epsilon-dititanium nitride in P4₂/mnm, #136 / vdW-DF / atomic volume: 12.8 A^3/atom [lab value: volume = 12.37 Å³/atom (diffraction)]
Al₂Cu₃La in P6/mmm, #191 / DFT-PBEsol / atomic volume: 16.5 A^3/atom
BaSrZn₂SiSn in P3m1, #156 / hybrid DFT (HSE06) / atomic volume: 27.9 A^3/atom
RuNb in Pmmn, #59 / TM / atomic volume: 15.8 A^3/atom [lab value: RuNb (P4/mmm): volume = 15.21 Å³/atom (diffraction)]
Mo₆NbTi in P4/mmm, #123 / PET-OMat-S (machine-learned potential) / atomic volume: 16.0 A^3/atom
WSeTe in P-3m1 / optB88-vdW / atomic volume: 24.4 A^3/atom
InAl₄Ga₂P₇ in Cm, #8 / PET-OMat-S (machine-learned potential) / atomic volume: 21.6 A^3/atom
TaIrRhAl in I-4m2 / DFT-PBEsol / atomic volume: 14.7 A^3/atom
HfCo₂Si₂ in I4/mmm, #139, +1.5% (100) biaxial strain / r2SCAN+SOC / atomic volume: 13.3 A^3/atom
Zn₂In in I4/mmm, #139 / r2SCAN+SOC / atomic volume: 18.2 A^3/atom
AlGa₂Sb₃ in I-4m2, #119, +1.2% axial strain in the [100] direction / DFT-PBEsol / atomic volume: 29.0 A^3/atom
W₂VN₃ in Cm, #8 / DFT-PBEsol / atomic volume: 9.5 A^3/atom
Ga₂InPAs₂ in Imm2, #44 / HSE12 / atomic volume: 23.6 A^3/atom
Sn₂Ga₄TeS in I-4, #82 / DFT (LDA) / atomic volume: 26.1 A^3/atom
2H-tantalum(IV) sulfide / rev-vdW-DF2 / atomic volume: 19.2 A^3/atom [lab value: volume = 19.18 Å³/atom (diffraction)]
MnMgSi in P4/nmm, #129 / rev-vdW-DF2 / atomic volume: 15.3 A^3/atom